Computed values

PdCsBr3 (space group C2/m, monoclinic) / r2SCAN / ΔH_f -1.2 eV/atom
Ga3InP2Sb2 (space group P3m1, trigonal) / HISS / mean atomic volume 25 Å3/atom
Al3PAsSb (space group P3m1, trigonal), (11-20)-plane biaxial strain: +1.6% / r2SCAN (remark: without LO-TO splitting) / highest optical phonon frequency at Γ 418 cm-1
SnSb2Te4 (space group R-3m, rhombohedral), uniaxial strain ε = -1.5% along [1-100] / HSE06 / computed E_g 0.5 eV
CaF2-type NiSi2, (111)-plane biaxial strain: +3.6%, cell clamped out of plane / r2SCAN / density of states within about 0.2 eV of the Fermi energy 0.294 states/eV per atom / Fermi velocity averaged over the Fermi surface 6.812 10⁵ m/s / free-carrier plasma energy averaged over all directions 5.594 eV / basal-plane Drude plasma energy ħω_p 5.710 eV / intraband plasma frequency ω_p (E ∥ c) 5.354 eV / ⟨ρλ⟩ (orientational average) 13.03 10⁻¹⁶ Ω m² [measured: unstrained NiSi2 (Fm-3m): plasma energy 4.6 eV (Drude fit to optical constants); unstrained NiSi2 (Fm-3m): plasma energy 4.6 eV]
AuNb2C (space group R-3m, rhombohedral), (10-10)-plane biaxial strain: +1% / HSE06 / computed E_g 0.0 eV
ZrAgZnIn (space group Cmm2) / r2SCAN / computed E_g 0.0 eV
GaAlIn2Se6 (space group P1, triclinic) / r2SCANh / computed E_g 2.0 eV
GaAs (space group P6_3/mmc, hexagonal) / PBEsol / B_0 80 GPa [measured: GaAs (cubic, F-43m): bulk modulus 75 GPa]
Si2CSn (space group Fmm2, orthorhombic), (010)-plane biaxial strain: -3% / BEEF-vdW / mean atomic volume 18 Å3/atom
Sn4Cu3 (space group C2/m, monoclinic) / r2SCAN+D3(BJ)-ATM / ΔH_f 0.1 eV/atom
CoNi3 (space group Pm-3m, cubic), lattice parameters set to Ni3Sn values / PBEsol (remark: without LO-TO splitting) / highest optical phonon frequency at Γ 174 cm-1
Zn2Hg2CdTe5 (space group R3m, rhombohedral) / PET-MAD-S 1.6 (machine-learned potential) / mean atomic volume 33 Å3/atom
CdBeZn2S4 (space group P3m1), +6.75% shear strain between [1-100] and [0001] / PBEsol / computed E_g 1.8 eV
Y4GePTe2 (space group P2/m) / HSE06 / ΔH_f -1.6 eV/atom
GaCu2Mg (space group Fm-3m, cubic) / LDA / mean atomic volume 13 Å3/atom
Sn2Nb3S5Se5 (space group P3m1, trigonal) / HSE06+D3(BJ) / mean atomic volume 21 Å3/atom
Sn2MgBeAs4 (space group I-4, tetragonal) / r2SCAN / mean atomic volume 25 Å3/atom
AsOF (space group Pna2_1, orthorhombic), uniaxial strain ε = +1% along [001] / HSE06+D3(BJ) / computed E_g 5.4 eV
Cd3PbSe4 (space group Cm, monoclinic) / r2SCAN / computed smallest valence-to-conduction band gap at the same k-point 1.789 eV
Zn3Hg2Be2Te7 (space group R3m, rhombohedral) / PET-OMat-S (machine-learned potential) / mean atomic volume 29 Å3/atom
Al4Sn2TeS (space group I-4) / PBEsol / lowest Γ-point phonon frequency excluding acoustic modes (imaginary reported as negative) 57.81 cm-1
Sr5CaO6 (space group C2/m) / HSE06+BSE / index of refraction at 589 nm (excitons included) 2.000
Al2CuAgS2Te2 (space group C2, monoclinic) / optPBE-vdW / ΔH_f -0.6 eV/atom